DFT-r2SCAN gives iridium oxide (P4_2/mnm, tetragonal) a density of 11.70 g cm⁻³, an energy relative to competing phases of -249 meV/atom, an E_coh of 5.22 eV atom⁻¹ and a total density of states (TDOS) at EF of 0.47 per eV per atom. Experiment gives IrO2 (P42/mnm) a density of 11.7 g/cm³ and a cohesive energy of 4.6736 eV per atom (tetragonal, 0 K). r²SCAN+rVV10 gives KHPO3F (P21) a density of 2.45 g cm⁻³, an energy relative to competing phases of 15 meV/atom and an E_coh of 4.62 eV atom⁻¹. DFT-HSE06 predicts that α-manganese telluride (P6_3/mmc, hexagonal) has a maximum local magnetic moment of 4.53 Bohr magnetons, a spontaneous magnetization of 0.00 T and a ferromagnetic stabilization energy relative to the lowest competing magnetic order of -100 meV per magnetic atom. Measurements on it find an ordered moment of 4.8 μB (hexagonal NiAs type, for Mn, neutron diffraction). r²SCAN+rVV10 predicts that CsIBr (I4/mmm, tetragonal) has a net magnetization of 0.0 μB/atom. r²SCAN+U gives Ag2Cr3O10 (P1, triclinic) a density of 3.83 g cm⁻³ and an energy relative to competing phases of 28 meV/atom. r²SCAN+U+rVV10 predicts that lithium nickel oxide (C2, monoclinic) has a calculated minimum direct energy gap of 0.84 eV. Measurements on LiNiO2 (R-3m) find a band gap of 0.4 eV (powder). r²SCAN+U predicts that ferric oxide (R-3m, rhombohedral) has an average volume per atom of 11 Å3/atom. As measured, Fe2O3 (R-3c) has a volume of 10.04 Å³/atom (diffraction). DFT-r2SCAN predicts that type-I clathrate Ba4Ni3Ge20 has a density of 6.03 g cm⁻³, an energy relative to competing phases of 21 meV/atom, an E_coh of 4.01 eV atom⁻¹ and a total density of states (TDOS) at EF of 0.43 per eV per atom.